Within HSE06, CaNi₄In₂Sn (space group R-3m) (remark: without LO-TO splitting) is found to have a highest phonon wavenumber at q = 0 (without LO–TO splitting) of 242 cm^-1.
Ba2Ca2Zn2AsPBi2 (space group Cm) (at 6 GPa) was studied in HSE06, where its d_max from Bi to its first coordination shell equals 2.707 Å and its change in cell volume equals -10.72 %.
An atomically thin sheet of GST124 (GeSb₂Te₄) was studied in HSE06@PBE (remark: doubtful), where its valence band maximum below the vacuum level equals 5.15 eV.
Within MACE-MPA-0 (machine-learned potential), KNdSe2 (space group R-3m) is found to have a mean atomic volume of 31.8 Å3/atom.
InAl₂B₂Sb₄P (space group Imm2) was studied in r²SCAN, where its calculated Eg (direct) equals 0.836 eV.
TaW₂B₄ (space group Immm) (+3.38% shear strain between [100] and [010]) was studied in PBEsol (remark: doubtful: two programs disagree under PBEsol), where its optical extinction coefficient at a wavelength of 589 nm equals 4.513 and its optical extinction coefficient at a wavelength of 193 nm equals 2.294.
Within RPA@PBEsol, TiCu₂Al (space group P4/mmm) (remark: doubtful: it includes the strain energy of another functional's geometry) is found to have a ΔEf of -0.20 eV per atom.
Ti₂TaNbCo₄Al₄ (space group Cm) (+1.5% biaxial strain in the (001) plane) was studied in PET-OMat-S (machine-learned potential), where its strain energy Es equals 4.642 meV atom⁻¹ and its mean in-plane normal stress in the tension-positive convention equals 3.517 GPa.
Within r²SCAN, Rh₅PtNi₄ (space group P3m1) (remark: doubtful) is found to have a mean atomic volume of 13.0 Å3/atom.
Within PBEsol, ScV₂B₆ (space group P6/mmm) is found to have a ΔEf of -0.86 eV per atom.
PdAu₂AgIn₂ (space group R3m) was studied in LDA, where its density of electronic states g(E) within roughly 0.2 eV on either side of the Fermi level equals 0.395 states/eV per atom.
SnSiMn₆Ge₄ (space group P6/mmm) was studied in MACE-MPA-0 (machine-learned potential), where its G_VRH equals 61.32 GPa, its Young's modulus (Voigt–Reuss–Hill average) equals 151.7 GPa, its elastic stiffness c11 equals 189.5 GPa, its elastic stiffness c12 equals 68.83 GPa, its elastic stiffness c13 equals 35.58 GPa and its elastic stiffness c33 equals 208.1 GPa.
Within r²SCAN, SrCa₂PbTe₄ (space group P2/m) is found to have a ΔEf of -1.58 eV per atom.
rhombohedral lanthanum aluminate (space group R-3c) (+2% biaxial strain in the (10-10) plane, other dimensions held) was studied in HSE06, where its calculated Eg equals 5.45 eV. Experiment gives unstrained LaAlO3 (perovskite, R-3c) a band gap of 5.6 eV.
Al₃Ga₃Sb₄As₂ (space group P3m1) was studied in SG4, where its ΔEf equals -0.11 eV per atom.
Within PBEsol, CuCN2 (space group R-3m) is found to have a density of electronic states g(E) within roughly 0.2 eV on either side of the Fermi level of 0.489 states/eV per atom and a ⟨vF⟩ of 3.885 10⁵ m/s.
PdNi₃Sn₃ (space group Cm) was studied in r²SCAN, where its mean atomic volume equals 16.8 Å3/atom.
Within rSCAN, Ni2In (space group Cmcm) is found to have a calculated Eg of 0.00 eV.
Within r²SCAN, Ta₃MgN (space group Cmcm) is found to have a mean atomic volume of 15.5 Å3/atom.
Within SCAN+rVV10, NaBrF₂ (space group R-3m) (at 15 GPa) is found to have a calculated Eg (direct) of 0.916 eV.
Within SCAN, LaNi₄Ag (space group F-43m) (on the lattice of LaPt4Ag) is found to have a density of electronic states g(E) within roughly 0.2 eV on either side of the Fermi level of 1.019 states/eV per atom, a DOS spin polarization near EF of -79.52 % and a maximum site-projected spin moment of 0.623 μB.
Ti₂RuNiBi₂ (space group I-42d) was studied in r²SCAN, where its ΘD (elastic) equals 288.0 K.
Zn3CuO (space group Pm-3m) (on the lattice of Ni3CuO) was studied in BEEF-vdW, where its B0 equals 254 GPa.
Within PBEsol, CoNi₃Cu₂ (space group P3m1) (-1.2% uniaxial strain along [11-20]) is found to have an average transverse strain of 0.354 %.
Within r²SCAN, CaMn₂Sn₂ (space group I4/mmm) (remark: not the ground state) is found to have a net spin moment of 1.43 Bohr magnetons per atom.
Within BLYP, PdIn₂ (space group I4/mcm) is found to have a B0 of 51 GPa.
Within PET-OMat-S (machine-learned potential), Hf2NbAl (space group Cmcm) is found to have a G_VRH of 45.01 GPa, a Young's modulus (Voigt–Reuss–Hill average) of 119.7 GPa, a VRH Poisson's ratio of 0.330, a longitudinal sound speed in the polycrystalline material of 4.183 km/s, an aggregate shear-wave velocity VS of 2.107 km/s and a ΘD (elastic) of 261.2 K.
Sn₆Ge₃Si₅ (space group R3m) was studied in PET-OMAD-S (machine-learned potential), where its G_VRH equals 26.89 GPa, its Young's modulus (Voigt–Reuss–Hill average) equals 69.53 GPa, its elastic stiffness c11 equals 92.75 GPa, its elastic stiffness c12 equals 36.81 GPa, its elastic stiffness c13 equals 33.96 GPa and its elastic stiffness c33 equals 109.1 GPa.
Ag5Zn3 (space group Cmmm) (on the lattice of Pt5Zn3) was studied in PBEsol, where its average nearest-neighbor distance ⟨dNN⟩ equals 2.655 Å and its average nearest-neighbor distance at the 12-coordinate Ag site equals 2.732 Å.
Within evGW0@r2SCAN, NaLiV₂Se₃S (space group C2/m) (+3% biaxial strain in the (001) plane, other dimensions held) is found to have a calculated Eg (direct) of 1.026 eV.
Li₇Au₂ (space group P-31m) was studied in SevenNet-l3i5 (machine-learned potential), where its ΔEf equals -0.27 eV per atom.
tantalum disilicide (TaSi₂) (space group C2/m) was studied in PBEsol, where its mean atomic volume equals 15.9 Å3/atom. Experimentally, TaSi2 (P6422) has a volume of 14.47 Å³/atom (diffraction).